Calculated properties

| Formula | Symmetry | Case | Method | Remark | Result | measured |
|---|---|---|---|---|---|---|
| ZrHfN2 | R-3m | on the lattice of YHfN2 | GGA-PBEsol | - | bulk resistivity at room temperature 21 micro-ohm cm | - |
| EuAg2GaGe | I4mm | - | r2SCAN+SOC | - | density of electronic states g(E) within roughly 0.2 eV on either side of the Fermi level 1.046 states/eV per atom; largest single-site spin moment (m_max) 6.409 Bohr magnetons; largest orbital moment magnitude on any atom 0.420 Bohr magnetons | - |
| Y6ZnHg3In2 | I4mm | - | PET-OMat-S (machine-learned potential) | - | bulk modulus K 60 GPa | - |
| SnGe5N8 | F-43m | ε_biax = +0.8% in the (001) plane | r²SCAN | doubtful | phonon thermal conductivity along the c-axis at 300 K 31.70 W/m·K | - |
| Ag2HgPbS2Se2 | Fmm2 | - | r²SCAN | - | theoretical bandgap 0.0 eV | - |
| Ba3SrNb2O9 | P-3m1 | +2% uniaxial deformation along [11-20] | GGA-PBEsol | - | E_strained − E_unstrained 2.800 meV per atom; uniaxial stress (+ tensile, − compressive) 2.879 GPa | - |
| Ge3Si7 | Imm2 | +1% uniaxial strain along [010], other dimensions held | HSE | without LO-TO splitting | highest optical phonon frequency at Γ 507 cm-1 | Ge3Si7 (alloy, Fd-3m): highest zone-centre phonon 499 cm⁻¹ (film, Raman) |
| NaAuBaTeSe | P2 | -2.4% uniaxial deformation along [010] | r²SCAN | - | cell parameter a 7.780 Å; lattice parameter b 5.056 Å; c 8.674 Å; D_calc 5.699 g/cc; average nearest-neighbor distance ⟨dNN⟩ 2.753 Å; minimum first-shell coordination distance d_min of Na 3.014 Å | - |